intermetallic TaPt$_9$Ga$_2$ (P4/mmm, No. 123), Si replacing Ga (Si$_{Ga}$), substituted fraction x = 1/8; r2SCAN meta-GGA; lattice constant a: 3.934 Å; lattice constant c: 11.79 Å; mean distance from the doped site to its 12 nearest neighbours: 2.784 Å; change in volume per atom: 0.051 %
intermetallic Ba$_2$PtAl (R3m, No. 160); r2SCAN meta-GGA; lattice constant a: 4.446 Å; lattice constant c: 27.14 Å; density: 5.326 g/cm³; mean distance to the nearest neighbour: 2.992 Å; shortest distance between two atoms: 2.567 Å
AlGaMgS$_3$Se (P1, No. 1); r2SCAN meta-GGA; lattice constant a: 5.542 Å; lattice constant b: 5.614 Å; lattice constant c: 6.437 Å; density: 3.065 g/cm³; mean distance to the nearest neighbour: 2.308 Å; mean distance from Mg to its 4 nearest neighbours: 2.488 Å
KPbF2Br (C2/c), K-site Rb, 1 in every 6 substituted; r2SCAN meta-GGA; lattice constant a: 6.024 Å; lattice constant b: 13.13 Å; lattice constant c: 5.798 Å; mean distance from the doped site to its 4 nearest neighbours: 2.747 Å; change in volume per atom: 1.204 %
Sc4AgZnGa2 (R-3m); r2SCAN meta-GGA; lattice constant a: 4.750 Å; lattice constant c: 23.27 Å
manganese palladium oxide MnPdO$_4$ (P$\bar{1}$, No. 2), Cr replacing Mn (Cr$_{Mn}$), substituted fraction x = 1/6; r2SCAN meta-GGA; lattice constant a: 4.368 Å; lattice constant b: 5.422 Å; lattice constant c: 5.426 Å; mean distance from the doped site to its 6 nearest neighbours: 1.898 Å; change in volume per atom: 0.223 %
HgZn3Se2Te2 (P3m1); r2SCAN meta-GGA; lattice constant a: 4.231 Å; lattice constant c: 14.05 Å
Ti$_3$SiO (Cmcm, No. 63), F replacing O (F$_{O}$), substituted fraction x = 1/6; r2SCAN meta-GGA; lattice constant a: 3.180 Å; lattice constant b: 10.34 Å; lattice constant c: 7.962 Å; mean distance from the doped site to its 6 nearest neighbours: 2.227 Å; change in volume per atom: 1.054 %
Al$_3$Ga$_3$P$_4$As$_2$ (Cm, No. 8), Zn replacing Ga (Zn$_{Ga}$) (site 3 of 3), substituted fraction x = 1/9; r2SCAN meta-GGA; lattice constant a: 14.57 Å; lattice constant b: 3.870 Å; lattice constant c: 9.359 Å; mean distance from the doped site to its 4 nearest neighbours: 2.401 Å; change in volume per atom: -0.169 %
La3Pt3Bi4 (I-43d); GGA-PBEsol; lattice constant a: 10.11 Å
barium palladium arsenide Ba$_2$Pd$_3$As$_3$ (Immm, No. 71), Cs replacing Ba (Cs$_{Ba}$) (next to 8 As and 6 Pd), substituted fraction x = 1/8; r2SCAN meta-GGA; lattice constant a: 4.464 Å; lattice constant b: 4.567 Å; lattice constant c: 36.17 Å; mean distance from the doped site to its 14 nearest neighbours: 3.487 Å; change in volume per atom: 1.018 %
β-As2Te3 (R-3m), Pb substituting for Te (3-fold site), 1 in 21; r2SCAN+D3(BJ); lattice constant a: 4.052 Å; mean distance from the doped site to its 3 nearest neighbours: 2.905 Å; change in volume per atom: 0.159 %
strontium yttrium rhodium oxide Sr$_3$YRhO$_6$ (R$\bar{3}$c, No. 167), Eu replacing Y (Eu$_{Y}$), substituted fraction x = 1/4; GGA-PBEsol; lattice constant a: 9.701 Å; lattice constant c: 11.29 Å; mean distance from the doped site to its 6 nearest neighbours: 2.321 Å; change in volume per atom: 0.401 %
Dy2AuAl6Si4 (R-3m); GGA-PBEsol (remark: not the ground state); lattice constant a: 4.158 Å; lattice constant c: 50.40 Å; density: 5.257 g/cm³; mean distance to the nearest neighbour: 2.585 Å; shortest distance between two atoms: 2.498 Å; vs expt.: a = 4.19, c = 50.288 Å (293 K, diffraction)
RuO$_2$ (ruthenium(IV) oxide) (C2/m, No. 12), F replacing O (F$_{O}$) (site 1 of 3), substituted fraction x = 1/24; r2SCAN meta-GGA; lattice constant a: 14.00 Å; lattice constant b: 3.102 Å; lattice constant c: 4.647 Å; mean distance from the doped site to its 3 nearest neighbours: 2.089 Å; change in volume per atom: 0.848 %
intermetallic Sr$_3$Zn$_{11}$ (Immm, No. 71), Ta replacing Sr (Ta$_{Sr}$) (17-fold site), doped with 16.7% tantalum; GGA-PBEsol; lattice constant a: 4.430 Å; lattice constant b: 8.668 Å; lattice constant c: 13.24 Å; mean distance from the doped site to its 17 nearest neighbours: 3.122 Å; change in volume per atom: -5.171 %
intermetallic Au$_{13}$Cu$_3$ (Amm2, No. 38); r2SCAN meta-GGA; lattice constant a: 7.732 Å; lattice constant b: 8.230 Å; lattice constant c: 8.326 Å
Pd$_7$MgAs$_2$Te$_2$ (I4/mmm, No. 139), Ge replacing As (Ge$_{As}$), substituted fraction x = 1/4; r2SCAN meta-GGA; lattice constant a: 3.945 Å; lattice constant c: 29.35 Å; mean distance from the doped site to its 5 nearest neighbours: 2.450 Å; change in volume per atom: 0.075 %
monoclinic TaBiBa$_2$O$_6$, vanadium replacing Bi, substituted fraction x = 1/4; HSE06 hybrid DFT; lattice constant a: 10.42 Å; lattice constant b: 5.980 Å; lattice constant c: 6.038 Å; mean distance from the doped site to its 6 nearest neighbours: 2.121 Å; change in volume per atom: -2.933 %
magnesium zinc rhodium oxide MgZnRhO$_4$ (Imma, No. 74), Fe replacing Rh (Fe$_{Rh}$), substituted fraction x = 1/4; r2SCAN meta-GGA; lattice constant a: 5.909 Å; lattice constant b: 6.048 Å; lattice constant c: 8.341 Å; mean distance from the doped site to its 6 nearest neighbours: 1.960 Å; change in volume per atom: -0.839 %
intermetallic UOs$_2$ (P6$_3$/mmc, No. 194); r2SCAN meta-GGA; lattice constant a: 5.431 Å; lattice constant c: 8.153 Å; density: 19.73 g/cm³; mean distance to the nearest neighbour: 2.599 Å; shortest distance between two atoms: 2.588 Å; vs expt.: UOs2 (MgCu2 type (C15), Fd-3m): density 19.42 g/cm³ (297 K, X-ray powder diffraction)
SnGeSi (I$\bar{4}$m2, No. 119); r2SCAN meta-GGA; lattice constant a: 4.164 Å; lattice constant c: 17.71 Å
Hg7Se2Te5 (P1), V substituting for Hg (site 5 of 7), 1 in 14; r2SCAN meta-GGA; lattice constant a: 4.596 Å; lattice constant b: 7.877 Å; lattice constant c: 13.52 Å; mean distance from the doped site to its 4 nearest neighbours: 2.623 Å; change in volume per atom: -1.242 %
lithium tungsten oxide Li$_4$WO$_5$ (P$\bar{1}$, No. 2); r2SCAN meta-GGA; lattice constant a: 5.060 Å; lattice constant b: 5.094 Å; lattice constant c: 7.704 Å